Simulation summary

[DFT (PBEsol)] InTe (indium monotelluride) [Fm-3m, no. 225]: cell volume per atom = 28.9 A^3/atom [measured: volume = 29.22 Å³/atom (diffraction)]
[RPBE] Al2TaNbO8 [Cm, no. 8] (remark: doubtful: it includes the strain energy of another functional's geometry): heat of formation = -2.68 eV/atom
[DFT-LDA] SnGeSe4 [P-3m1, no. 164], gallium replacing tin, site fraction 1/4: substitution energy = 0.12 eV
[DFT (PBEsol)] YInH6O6 [P-6]: cell volume per atom = 8.4 A^3/atom
[DFT (PBEsol)] CoSe (cobalt(II) selenide) [P6_3/mmc, no. 194], (10-10) facet, slab thickness = 6.2 Å: nearest-neighbor distance averaged over all atoms = 2.353 Å, separation of the film's two opposite outermost atomic planes = 4.966 Å, shortest nearest-neighbor distance = 2.326 Å
[HSE06@PBE] Bi2Sb2SeTe5 [Pm, no. 6], freestanding sheet, 1 ML: theoretical VBM–CBM gap = 1.23 eV
[DFT (PBE)] SnSi5Ge6 [Pm, no. 6], neutral antisite silicon on the germanium sublattice (site 6 of 6), 24-atom supercell, elemental reference states: defect formation enthalpy ΔH_f = 0.00 eV
[rSCAN] BN (boron nitride) [P-6m2, no. 187], freestanding sheet, 1 ML: ionization energy = 6.09 eV
[SCAN] SnO2 (tin dioxide) [Cmmm, no. 65], with +1% equibiaxial strain applied parallel to (110): theoretical largest energy gap near the Fermi level = 1.426 eV, theoretical E_gap (HOMO-LUMO) = 1.426 eV [measured: unstrained SnO2 (P42/mnm): band gap = 3.6 eV (300 K, optical)]
[r2SCAN+SOC] RhPt (101) [P4/mmm, no. 123], slab thickness = 11.3 Å (remark: doubtful: it includes the strain energy of another functional's geometry): surface energy per unit area = 1.98 J m-2
[rVV10] hexagonal FeTe [P63/mmc], (11-20) surface, 8.0 Å film (remark: doubtful: it includes the strain energy of another functional's geometry): surface energy per unit area = 0.85 J m-2
[optB88-vdW] Rh2O3(II)-type aluminum oxide (010), slab thickness = 9.6 Å: ionization energy = 6.74 eV
[PBE+D3(BJ)] Sb2SSeTe [P2_1/m, no. 11], freestanding sheet, 2-layer: cleavage energy = 0.38 J m-2
[DFT (PBEsol)] L12 Pt3Zn [Pm-3m, no. 221], neutral antisite platinum on the zinc sublattice, supercell of 32 atoms: average outward displacement of the defect's nearest neighbors = 0.011 Å, largest displacement of a host atom = 0.011 Å
[DFT (PBEsol)] CuO (cupric oxide) [P4_2/mmc, no. 131], (101) facet, slab thickness = 5.1 Å (remark: doubtful: the k-mesh, or the interpolation on it, may be too coarse): mean density of states in a window of roughly ±0.2 eV centred on E_F = 0.731 states/eV per atom
[PBE+D3(BJ)] WPBr [R3m], sheet, 3 layers (remark: doubtful): work function = 5.61 eV
[PBE+D3(BJ)] CaCdBr4 [P2/m], sheet, 3 layers: nearest-neighbor distance averaged over all atoms = 2.824 Å, vertical distance between the top and bottom atoms = 15.85 Å, avg. interlayer spacing = 6.315 Å
[DFT-LDA] Co2IrAl3 [P-3m1] (remark: doubtful: it includes the strain energy of another functional's geometry): heat of formation = -0.74 eV/atom
[PBE+D3(BJ)] AlGa3Sb4 [P-43m, no. 215]: bulk modulus = 52 GPa
[PBE+D3(BJ)] TiVS2Se2 [P3m1, no. 156]: mean density of states in a window of roughly ±0.4 eV centred on E_F = 0.432 states/eV per atom, degree of spin polarisation around E_F = -8.20 %, largest single-site spin moment (m_max) = 0.790 μB
[WC] PtGe, (010) film, about 7 Å thick: mean density of states in a window of roughly ±0.2 eV centred on E_F = 0.426 states/eV per atom
[DFT (PBEsol)] Sb3Ga3Se6Te2S, sheet (remark: doubtful: the gap is so narrow that the bands may be inverted): conduction-band effective mass = 0.29 m0
[PBE+D3(BJ)] AlScO3 [P3m1, no. 156]: cell parameter a = 3.131 Å, c lattice constant = 6.564 Å, D_calc = 3.574 g/cc, nearest-neighbor distance averaged over all atoms = 1.881 Å, avg. interlayer spacing = 6.564 Å [measured: AlScO3 (perovskite, Pnma): density = 4.28 g/cm³]
[r2SCAN meta-GGA] HfZrSiGeO8 [I-4m2, no. 119] (remark: doubtful: it includes the strain energy of another functional's geometry): enthalpy of mixing ΔH_mix from the I-4m2 end members HfZrSi2O8 and HfZrGe2O8 = 7.721 meV per atom